Calculated properties

* FeCo2Si6 [P-3m1]: SevenNet-l3i5 (machine-learned potential) V/N 12.9 Å^3/atom
* SnSe, isolated sheet, strained +2% along both in-plane axes: PBEsol (remark: doubtful: the k-points may have missed a band edge, or a crossing of bands) IP 4.49 eV
* ordered Hf0.5Ti0.5Si2 [Amm2], biaxially strained by -3% in the (001) plane: PET-OMat-S (machine-learned potential) strain energy per atom 26.95 meV per atom, mean in-plane stress σ_∥ (positive = tensile) -9.688 GPa
* LaBiAl2O6 [R32], -1.5% biaxial strain in the (0001) plane: PET-OMAD-S (machine-learned potential) V/N 10.6 Å^3/atom
* Hf3Al3C5 [P63/mmc], +0.5% biaxial strain in the (0001) plane: PBE a 3.345 angstrom, cell parameter along the c axis 27.42 angstrom, density 8.457 g/cm^3, mean nearest-neighbour (NN) spacing 2.139 angstrom, shortest Hf–neighbor distance in the first coordination shell 2.287 angstrom, longest Hf–X distance (X = first-shell neighbor) 2.472 angstrom
* wurtzite GaAs [P63mc], at 2 GPa: LDA (remark: doubtful: the gap is so narrow that the bands may be crossed or inverted) computed lowest direct bandgap 0.079 eV [experiment: GaAs (zincblende, F-43m) at ambient pressure: band gap 1.42 eV (300 K, spectroscopic ellipsometry)]
* MnI2 [C2/m], +3.6% [010] uniaxial strain: LDA (remark: doubtful) hole effective mass (harmonic mean over directions) 1.045 mₑ
* ordered Ga0.5Al0.5N [Cm], +1% [010] uniaxial strain: GLLB-SC hole effective mass (harmonic mean over directions) 0.655 mₑ
* BAlN2 [P-4m2], biaxially strained by -0.5% in the (001) plane: r²SCAN CBM effective mass 0.42 mₑ
* PbGeSi4N8 [Pm]: PBE transverse acoustic velocity v_T in polycrystalline form 3.823 km s⁻¹, Debye temperature derived from elastic moduli 553.5 K
* ordered CdS0.5Se0.25Te0.25 [Pmm2]: rev-vdW-DF2 formation enthalpy -0.36 eV/atom
* ScPb2SbO6 [P4/mmm]: r2SCAN+rVV10 Debye temperature derived from elastic moduli 459.7 K